Q: What does Boltzmann equation in r2SCAN give for CrAlMgO₄ (No. 74) (remark: without scattering by spins)?
A: The κ_ph anisotropy ratio (max/min, 300 K, r2SCAN-BTE) is 1.16, the lowest directional κ_L at room temperature (r2SCAN, phonon BTE) is 37.88 W/mK and the r2SCAN BTE lattice thermal conductivity at room temperature, averaged over x, y and z is 41.68 W/mK.

Task: estimate the Boltzmann equation in r2SCAN result for BeCu₂GeS₄ (No. 121).
Answer: κ_ph anisotropy ratio (max/min, 300 K, r2SCAN-BTE) 1.09, lowest directional κ_L at room temperature (r2SCAN, phonon BTE) 8.74 W/mK, mean fractional phonon linewidth ⟨Γ/ω⟩ at room temperature from r²SCAN 2.1 % and r2SCAN BTE lattice thermal conductivity at room temperature, averaged over x, y and z 9.28 W/mK

Q: What does Boltzmann equation in r2SCAN give for SnHg₂SiAs₄ (No. 82) (remark: without scattering by electrons)?
A: The κ_ph anisotropy ratio (max/min, 300 K, r2SCAN-BTE) is 1.07, the lowest directional κ_L at room temperature (r2SCAN, phonon BTE) is 0.83 W/mK and the isotropic average of the lattice thermal conductivity at room temperature at the r2SCAN level is 0.871 W/mK.

Q: What does Boltzmann equation in r2SCAN give for AlInO₂ (No. 166) (remark: without scattering by electrons; metallic, and in good metals electrons carry most of the heat; the lattice part leaves out scattering by electrons, so may be too high)?
A: The κ_ph anisotropy ratio (max/min, 300 K, r2SCAN-BTE) is 1.71, the lowest directional κ_L at room temperature (r2SCAN, phonon BTE) is 24.84 W/mK and the isotropic average of the lattice thermal conductivity at room temperature at the r2SCAN level is 36.6 W/mK.

Q: What does Boltzmann equation in r2SCAN give for VBaTeO₆ (No. 163) (remark: without scattering by spins)?
A: The κ_ph anisotropy ratio (max/min, 300 K, r2SCAN-BTE) is 1.73, the lattice thermal conductivity along the least conductive direction at room temperature (r2SCAN) is 2.61 W/mK and the r2SCAN BTE lattice thermal conductivity at room temperature, averaged over x, y and z is 3.87 W/mK.

Q: What does Boltzmann equation in r2SCAN+rVV10 give for Cd₃Mg₂Se₅ (No. 119)?
A: The κ_ph anisotropy ratio (max/min, 300 K, r2SCAN-BTE) is 1.36, the lowest directional κ_L at room temperature (r2SCAN, phonon BTE) is 3.85 W/mK, the mean relative phonon linewidth at room temperature (dispersion-corrected r2SCAN) is 1.5 % and the r2SCAN BTE lattice thermal conductivity at room temperature, averaged over x, y and z is 4.77 W/mK.

Task: estimate the Boltzmann equation in r2SCAN+rVV10 result for GaCd₂CuTe₄ (No. 121).
Answer: κ_ph anisotropy ratio (max/min, 300 K, r2SCAN-BTE) 1.19, lowest directional κ_L at room temperature (r2SCAN, phonon BTE) 3.80 W/mK, mean relative phonon linewidth at room temperature (dispersion-corrected r2SCAN) 1.8 % and r2SCAN BTE lattice thermal conductivity at room temperature, averaged over x, y and z 4.29 W/mK

Q: What does Boltzmann equation in r2SCAN+rVV10 give for InGeAs (No. 44) (remark: without scattering by electrons)?
A: The κ_ph anisotropy ratio (max/min, 300 K, r2SCAN-BTE) is 1.24, the lowest directional κ_L at room temperature (r2SCAN, phonon BTE) is 14.05 W/mK and the r²SCAN+rVV10 κ_l,avg at room temperature is 15.6 W/mK.

Task: estimate the Boltzmann equation in r2SCAN result for Ag₃Pd₆Te (No. 11) (remark: without scattering by electrons; metallic, and in good metals electrons carry most of the heat; the lattice part leaves out scattering by electrons, so may be too high).
Answer: κ_ph anisotropy ratio (max/min, 300 K, r2SCAN-BTE) 1.40, lowest directional κ_L at room temperature (r2SCAN, phonon BTE) 1.15 W/mK and r2SCAN BTE lattice thermal conductivity at room temperature, averaged over x, y and z 1.41 W/mK

Q: What does Boltzmann equation in r2SCAN+rVV10 give for RhZr₃O (No. 63) (remark: without scattering by electrons; metallic, and in good metals electrons carry most of the heat; the lattice part leaves out scattering by electrons, so may be too high)?
A: The κ_ph anisotropy ratio (max/min, 300 K, r2SCAN-BTE) is 1.47, the lowest directional κ_L at room temperature (r2SCAN, phonon BTE) is 3.69 W/mK and the r²SCAN+rVV10 κ_l,avg at room temperature is 4.7 W/mK.

Q: What does Boltzmann equation in r2SCAN give for SnIn₂ZnSb₄ (No. 121) (remark: without scattering by electrons)?
A: The κ_ph anisotropy ratio (max/min, 300 K, r2SCAN-BTE) is 1.00, the lowest directional κ_L at room temperature (r2SCAN, phonon BTE) is 11.57 W/mK, the r2SCAN BTE lattice thermal conductivity at room temperature, averaged over x, y and z is 11.58 W/mK and the direction-averaged κ_L (r2SCAN, 300 K, 20 nm grains) is 2.14 W/mK.

Q: What does Boltzmann equation in r2SCAN give for Cu3AsSe2S2 (C2) (remark: without scattering by electrons)?
A: The κ_ph anisotropy ratio (max/min, 300 K, r2SCAN-BTE) is 1.09, the lowest directional κ_L at room temperature (r2SCAN, phonon BTE) is 3.47 W/mK and the isotropic average of the lattice thermal conductivity at room temperature at the r2SCAN level is 3.61 W/mK.

Task: estimate the Boltzmann equation in r2SCAN+rVV10 result for GdBaCl₅ (No. 15) (remark: without scattering by spins).
Answer: κ_ph anisotropy ratio (max/min, 300 K, r2SCAN-BTE) 1.82, lowest directional κ_L at room temperature (r2SCAN, phonon BTE) 0.68 W/mK and r²SCAN+rVV10 κ_l,avg at room temperature 0.918 W/mK

Q: What does Boltzmann equation in r2SCAN give for Y4Ga2O (P21/m) (remark: without scattering by electrons or spins; metallic, and in good metals electrons carry most of the heat; the lattice part leaves out scattering by electrons, so may be too high)?
A: The κ_ph anisotropy ratio (max/min, 300 K, r2SCAN-BTE) is 1.54, the lowest directional κ_L at room temperature (r2SCAN, phonon BTE) is 2.22 W/mK and the isotropic average of the lattice thermal conductivity at room temperature at the r2SCAN level is 2.7 W/mK.

Task: estimate the Boltzmann equation in r2SCAN+rVV10 result for SnIn₂Se (No. 122) (remark: without scattering by electrons).
Answer: κ_ph anisotropy ratio (max/min, 300 K, r2SCAN-BTE) 1.10, lowest directional κ_L at room temperature (r2SCAN, phonon BTE) 3.69 W/mK and r²SCAN+rVV10 κ_l,avg at room temperature 3.9 W/mK

Q: What does Boltzmann equation in r2SCAN give for Zn₂MgSe₃ (No. 9)?
A: The κ_ph anisotropy ratio (max/min, 300 K, r2SCAN-BTE) is 1.15, the lowest directional κ_L at room temperature (r2SCAN, phonon BTE) is 10.69 W/mK, the mean fractional phonon linewidth at room temperature from r²SCAN Boltzmann transport calculations is 0.86 % and the r2SCAN BTE lattice thermal conductivity at room temperature, averaged over x, y and z is 11.45 W/mK.
Experiment gives Zn2MgSe3 (alloy, P63mc) a thermal conductivity of 2.287 W/(m K) (295 K, photopyroelectric calorimetry).

Task: estimate the Boltzmann equation in r2SCAN result for IrMgCa₂O₆ (No. 14) (remark: without scattering by spins).
Answer: κ_ph anisotropy ratio (max/min, 300 K, r2SCAN-BTE) 1.12, lowest directional κ_L at room temperature (r2SCAN, phonon BTE) 5.32 W/mK, r2SCAN BTE lattice thermal conductivity at room temperature, averaged over x, y and z 5.53 W/mK and direction-averaged κ_L (r2SCAN, 300 K, 50 nm grains) 3.2 W/mK

Task: estimate the Boltzmann equation in r2SCAN result for Y2Sc2Ga2O (I4/mmm) (remark: without scattering by electrons; metallic, and in good metals electrons carry most of the heat; the lattice part leaves out scattering by electrons, so may be too high).
Answer: κ_ph anisotropy ratio (max/min, 300 K, r2SCAN-BTE) 2.75, lattice thermal conductivity along the least conductive direction at room temperature (r2SCAN) 3.91 W/mK and r2SCAN BTE lattice thermal conductivity at room temperature, averaged over x, y and z 8.47 W/mK

Q: What does Boltzmann equation in r2SCAN give for Sm2AlS (Cmcm) (remark: without scattering by electrons; metallic, and in good metals electrons carry most of the heat; the lattice part leaves out scattering by electrons, so may be too high)?
A: The κ_ph anisotropy ratio (max/min, 300 K, r2SCAN-BTE) is 1.95, the lowest directional κ_L at room temperature (r2SCAN, phonon BTE) is 5.22 W/mK and the isotropic average of the lattice thermal conductivity at room temperature at the r2SCAN level is 8 W/mK.

Q: What does Boltzmann equation in r2SCAN+rVV10 give for AgIn2SbTe2 (I-4m2)?
A: The κ_ph anisotropy ratio (max/min, 300 K, r2SCAN-BTE) is 1.61, the lowest directional κ_L at room temperature (r2SCAN, phonon BTE) is 1.55 W/mK, the mean relative phonon linewidth at room temperature (dispersion-corrected r2SCAN) is 3.6 % and the r2SCAN BTE lattice thermal conductivity at room temperature, averaged over x, y and z is 2.19 W/mK.

Task: estimate the Boltzmann equation in r2SCAN result for Cu₂GeTe₂Se (No. 36) (remark: without scattering by electrons).
Answer: κ_ph anisotropy ratio (max/min, 300 K, r2SCAN-BTE) 1.19, lowest directional κ_L at room temperature (r2SCAN, phonon BTE) 4.50 W/mK and r2SCAN BTE lattice thermal conductivity at room temperature, averaged over x, y and z 4.85 W/mK

Q: What does Boltzmann equation in r2SCAN give for Cu3Se2S (Cmcm) (remark: without scattering by electrons; metallic, and in good metals electrons carry most of the heat; the lattice part leaves out scattering by electrons, so may be too high)?
A: The κ_ph anisotropy ratio (max/min, 300 K, r2SCAN-BTE) is 2.87, the lattice thermal conductivity along the least conductive direction at room temperature (r2SCAN) is 1.07 W/mK and the r2SCAN BTE lattice thermal conductivity at room temperature, averaged over x, y and z is 2.28 W/mK.

Q: What does Boltzmann equation in r2SCAN give for Sc₂Sr₂Ge₂O (No. 139) (remark: without scattering by electrons; metallic, and in good metals electrons carry most of the heat; the lattice part leaves out scattering by electrons, so may be too high)?
A: The κ_ph anisotropy ratio (max/min, 300 K, r2SCAN-BTE) is 3.24, the lowest directional κ_L at room temperature (r2SCAN, phonon BTE) is 2.60 W/mK and the isotropic average of the lattice thermal conductivity at room temperature at the r2SCAN level is 6.48 W/mK.

Q: What does Boltzmann equation in r2SCAN+rVV10 give for Ge₂Te₃ (No. 162) (remark: without scattering by electrons)?
A: The κ_ph anisotropy ratio (max/min, 300 K, r2SCAN-BTE) is 2.52 and the lowest directional κ_L at room temperature (r2SCAN, phonon BTE) is 0.95 W/mK.